* Al2 Ni1 Pt1 Ti2 (space group P-6m2): PBEsol mean density of states in a window of roughly ±0.2 eV centred on E_F 0.758 states/eV per atom, isotropic shear modulus μ (Hill approximation) 51.16 GPa, modulus of elasticity (Hill average) 138.6 GPa, elastic modulus C11 290.4 GPa, elastic modulus C12 129.9 GPa, elastic modulus C13 104.3 GPa
* Mg1 Ni2 O3 (space group C2/m): DD-r2SCANH calculated band gap 4.11 eV
* Cu1 Ni1 Si1 Sr1 (space group R3m): HSE06 calculated band gap 0.00 eV
* Cl2 I1 Mg3 N1 (space group Pm): PBEsol (remark: without LO-TO splitting) top zone-centre optical mode 616 cm-1
* zinc-blende InSb (space group F-43m): PET-OMat-S (machine-learned potential) cell volume per atom 36.5 Å³/atom [expt.: volume = 33.85 Å³/atom (diffraction)]
* Na1 S1 (space group C2/m): GLLB-SC calculated band gap 3.22 eV
* CdAg (space group I41/amd): PBEsol phonon-limited basal-plane resistivity at room temperature 3.765 uOhm cm, 300 K lattice-scattering resistivity along c 4.512 uOhm cm, electron-phonon interaction constant lambda 0.262, electron MFP at room temperature 23.94 nm [expt.: CdAg (Pm-3m): resistivity = 6.6 μΩ cm (298 K)]
* TaNb2S6H3 (space group Cm), on the lattice of TaNb2Se6H3: HSE06+D3(BJ) calculated minimum vertical band gap 2.494 eV